Calculated properties

| Crystal | Space group | System | expt. | Functional | Result |
|---|---|---|---|---|---|
| RbKC₂O₂ | Cmcm | under uniaxial strain of +1.5% in the [010] direction | - | HSE06 | calculated smallest direct gap 3.368 eV; energy relative to the unstrained cell 0.694 meV/atom; uniaxial stress, positive in tension 1.039 GPa |
| C₃H₆N₆O₅ | P2₁/c | pressurized to 3 GPa | - | HSE06+D3(BJ) | calculated smallest direct gap 3.163 eV; hole mass (harmonic mean over directions) 4.841 m_e |
| MgGeTeO₆ | P312 | - | - | HSE06 | calculated smallest direct gap 4.761 eV |
| Zr₄Pt₄SnGeSi₂ | Pm | ε = +2.4% along [001], all other strain components zero | - | HSE06 | calculated smallest direct gap 1.441 eV; hole mass (harmonic mean over directions) 0.399 m_e; energy relative to the unstrained cell 9.026 meV/atom; uniaxial stress, positive in tension 5.996 GPa |
| Na₂BaBe₂F₈ | R3̄m | - | - | r2SCAN | calculated smallest direct gap 7.994 eV |
| SbN₉ | R3̄ | pressurized to 2 GPa | - | HSE06+D3 | calculated smallest direct gap 3.603 eV; median energy of the optical transitions 7.049 eV |
| Bi2CN2O2 | P-3m1 | -1.2% biaxial strain in the (10-10) plane | - | HSE06 | calculated smallest direct gap 3.318 eV; energy relative to the unstrained cell 2.455 meV/atom; mean in-plane stress, positive in tension -1.941 GPa |
| Mg₂AlSbN₄ | Pmn2₁ | - | - | HSE06 | calculated smallest direct gap 3.153 eV; hole mass (harmonic mean over directions) 1.322 m_e |
| CsIrS2 | R3m | - | - | DD-r2SCANH | calculated smallest direct gap 2.501 eV |
| tetragonal zircon bismuth vanadate | I4₁/amd | -1.6% biaxial strain parallel to (100) | - | PBEsol | calculated smallest direct gap 2.430 eV |
| ZrSe₂ (zirconium diselenide) | R3̄m | - | ZrSe2 (P-3m1): smallest direct gap = 1.61 eV | r2SCAN+rVV10 | calculated smallest direct gap 1.379 eV |
| CsBe₄As₃ | P4/mmm | under uniaxial strain of +3% in the [001] direction | - | B3PW91 | calculated smallest direct gap 1.852 eV |
| Ba₃Sn₂O₇ | Cmmm | -0.8% biaxial strain parallel to (100) | - | HSE06 | calculated smallest direct gap 3.665 eV |
| LaGeTaO₆ | P4₂nm | - | - | LDA | calculated smallest direct gap 2.582 eV |
| B2 cesium bromide | - | -0.8% biaxial strain parallel to (110) | unstrained CsBr (CsCl type, Pm-3m): band gap = 7.3 eV (mostly low-temperature values) | r2SCAN | calculated smallest direct gap 5.199 eV |
| HfSn2Se6 | - | sheet, on the lattice of HfSn2S6 | - | r2SCAN+rVV10 | calculated smallest direct gap 1.224 eV |
| kyanite (Al₂SiO₅) | - | -3.6% biaxial strain in (100), no Poisson relaxation | unstrained Al2SiO5 (kyanite, P-1): band gap = 9.4 eV (300 K, normal-incidence specular reflectance) | HSE06 | calculated smallest direct gap 8.585 eV |
| Y₂NbVO₈ | I4̄m2 | +1% biaxial strain parallel to (110) | - | HSE06 | calculated smallest direct gap 4.995 eV; energy relative to the unstrained cell 1.438 meV/atom; mean in-plane stress, positive in tension 1.801 GPa |
| C18H22N2O4 | P-1 | - | - | B3PW91 | calculated smallest direct gap 5.771 eV |
| CaMgTi₄O₁₀ | Amm2 | under uniaxial strain of +0.5% in the [001] direction | - | HSE06 | calculated smallest direct gap 4.696 eV; hole mass (harmonic mean over directions) 2.083 m_e |
| LaSc₃As₄Se₄ | Pm | - | - | M06 | calculated smallest direct gap 1.658 eV |
| Cs₂SnClBr₅ | I4mm | - | - | r2SCAN | calculated smallest direct gap 1.907 eV |
| FrCsAu6Se4 | C2/m | +1.6% biaxial strain in the (010) plane | - | HSE06 | calculated smallest direct gap 2.955 eV; energy relative to the unstrained cell 0.860 meV/atom; mean in-plane stress, positive in tension 0.191 GPa |
| Ca₂HgO₃ | P3̄m1 | - | - | HSE06 | calculated smallest direct gap 2.832 eV; hole mass (harmonic mean over directions) 0.783 m_e |